- the gas-phase dissociative ionization e⁻ + ZnBrI → ZnI⁺ + Br + 2 e⁻: CCSD(T)//ωB97X-D3(BJ) (remark: not checked against measurements) thermodynamic threshold energy at 0 K 12.11 eV
- P21/c ZrO2 with 12.5% of the cations replaced by Ga and 12.5% by Nb, zero external stress, random alloy modelled by one Zr24Ga4Nb4O64 SQS: r2SCAN (remark: not checked against measurements) tr(ε∞)/3 4.96
- the gas-phase abstraction SiH3N(CH3)2 + NH2 → SiH2N(CH3)2 + NH3: ωB97M-V//ωB97X-D3(BJ) (remark: this method missed its lab check on activation energies) Δ‡H at 298 K (doublet PES, referenced to separated reactants) 13.6 kJ mol⁻¹
- Al(CH3)2F(ads) → Al(CH3)2(ads) + F(ads) on Al-terminated Al3Ta(110): harmonic transition-state theory on RPBE//rev-vdW-DF2 log10 of the forward rate constant in s⁻¹ at 200 °C 7.2, log10 of the forward rate constant in s⁻¹ at 300 °C 8.3, log10 of the forward rate constant in s⁻¹ at 400 °C 9.0, lg(k_rev/s⁻¹) at 300 °C, site-normalised, unit coverages 12.1, log10 of the reaction probability per gas-surface collision at 300 °C -3.9
- low-k organosilicate glass (SiCOH) with a 2:3 CH3:Si ratio (Si27C18O45H54 supercell), reaction Si-O + HF → Si-F + H-O of one molecule with one Si-O bond, with the unreacted molecule near a typical 1.61 Å bond between the Si to be attacked (4 O neighbors) and the leaving O (2 Si neighbors, bond angle 145°): r2SCAN+rVV10 (remark: the glass is a bond-switching model) Bader charge on Si at the site of attack 3.28 e, QTAIM charge of the leaving O atom -1.64 e, atoms-in-molecules (AIM) net charge of the molecule's fluorine -0.80 e, net Bader charge on the transferring H 0.76 e
- gaseous SiH2(nPr), name: dihydrido(propyl)silicon: binary-encounter-Bethe (BEB) theory on Hartree-Fock orbitals with an ωB97M-V threshold (remark: not checked against measurements) total electron ionization cross section at 8 eV 0.0257 Å², total electron ionization cross section at 10 eV 0.383 Å², total electron ionization cross section at 12 eV 0.723 Å², total electron ionization cross section at 15 eV 1.93 Å², total electron ionization cross section at 20 eV 4.76 Å², total electron ionization cross section at 30 eV 8.82 Å²
- O at the Σ7 [0001] symmetric tilt grain boundary with (21-30) boundary plane in hcp Ru, solute in interstitial positions, 1.64 per nm² of boundary area: r2SCAN + Landauer transport (remark: this method missed its lab check on pure metals' clean boundaries) change in specific resistance relative to the clean grain boundary 0.128 fΩ m², resistance–area product (RA) 0.704 fΩ m², electron reflection coefficient R (mean) 50.8 %, areal Landauer conductance 0.7218 ×10¹⁵ S/m²
- reaction RuCp2* → Ru(cyclo[CCHCHCHCH])(Cp)* + H* on Ru/Si-terminated CsCl-type RuSi(110): RPBE//rev-vdW-DF2 (remark: the barrier may be too low, as DFT didn't follow the whole path; the reactant is unbound in this method, so this means little) reaction barrier measured from the adsorbed reactant 0.67 eV
- Br-covered Ag(100) at a coverage of 12.0 Br atoms/nm², starting from the clean surface, reaction HBr(g) → Br(surface) + 1/2 H2(g), in-plane supercell area: 1.33 nm2: RPBE//r2SCAN+rVV10 (remark: r2SCAN+rVV10 missed its lab check; a rebuilt layer, which a real surface needn't reach) mean reaction energy between zero coverage and this coverage -0.35 eV
- NH2/H-terminated AlN(10-10) (one NH2 on each surface Al, one H on each surface N), band of the symmetric N-H stretch of weakly hydrogen-bonded NH2 bonded to Al and Hf (one mode per cell) at the reacting site after the step N-H* + Hf(NEtMe)4 → N-Hf(NEtMe)3* + HNEtMe, slab model with a cell area of 0.9 nm²: rev-vdW-DF2 (remark: not checked against measurements; the product may have lower forms) absolute IR intensity A per cell (E-field perpendicular to the surface) 0.8 km/mol
- In vacancy with added H near the amorphous HfO2/amorphous In3GaZn2O8 interface, 3.2 Å into the a-In3GaZn2O8 from interface 1: HSE06 (remark: one site in one model; includes a wider rearrangement of the stack; a broken-symmetry spin state; not checked against measurements) Eb (positive if bound) vs. interstitial H 6.3 Å into amorphous In3GaZn2O8, EF at the valence band maximum of amorphous In3GaZn2O8 -0.22 eV
- regular As-As bond with added 2 H near the interface of Al2O3 on As-terminated In0.5Ga0.5As(001), 1.2 Å inside the In0.5Ga0.5As from interface 1, where its top As-terminated (001) surface meets Al2O3: r2SCAN (remark: one site in one model; includes a wider rearrangement of the stack; not checked against measurements) binding energy (positive if bound) relative to 2 separate atoms of interstitial H 9.1 Å into the In0.5Ga0.5As (Fermi level at the VBM of In0.5Ga0.5As) 1.65 eV, binding energy (positive if bound) relative to 2 separate atoms of interstitial H 9.1 Å into the In0.5Ga0.5As (Fermi level at mid-gap of In0.5Ga0.5As) 1.65 eV
- the reaction MoCp(CO)2(NO)* → Mo(cyclo[CCHCHCHCH])(CO)2(NO)* + H* on Mo(110): rev-vdW-DF2 (remark: this method puts whole depositions too far uphill; a ligand is bound by another atom than usual) ΔE of reaction with adsorbates at infinite separation -0.24 eV
- Zr5Pb3 in P63/mcm, hexagonal: r2SCAN cell parameter a 8.625 angstrom, c 5.867 angstrom; vs experimental value: a = 8.529, c = 5.852 Å (diffraction)
- YMoC2 in Pnma, orthorhombic, relaxed using the r2SCAN functional, b the shortest axis and c the longest: PBEsol + Boltzmann transport with a constant relaxation time (remark: the same calculation in r2SCAN missed its lab check on Hall coefficients for a constant mean free path; the mean Hall coefficient's sign depends on the scattering that is assumed) ordinary RH at 295 K (H ∥ a, low-field limit, negative if electron-like) 4.17 ×10⁻¹⁰ m³/C, ordinary low-field Hall coefficient RH for B ∥ b at 295 K (negative for electrons) -3.06 ×10⁻¹⁰ m³/C, ordinary Hall coefficient R0 in the low-field limit (T = 295 K, H ∥ c, negative for electrons) 7.66 ×10⁻¹⁰ m³/C, ordinary ⟨RH⟩ (295 K, B → 0, orientation average) 2.92 ×10⁻¹⁰ m³/C
- low-density a-InGaZnO4 model with ρ = 5.24 g·cm⁻³, O atom (bonded to 1 In, 2 Ga and 1 Zn; 3.46 Å from the defect) at interstitial H (charge -1; as H on metal; nearest metals Ga at 1.6 Å, Zn at 1.7 Å, In at 3.3 Å, Ga at 3.4 Å and In at 3.4 Å): r2SCAN (remark: such values missed their lab check; a learned potential made the glass; usually not the lowest form at this charge) C_Q(¹⁷O) -2.79 MHz, electric field gradient asymmetry parameter 0.52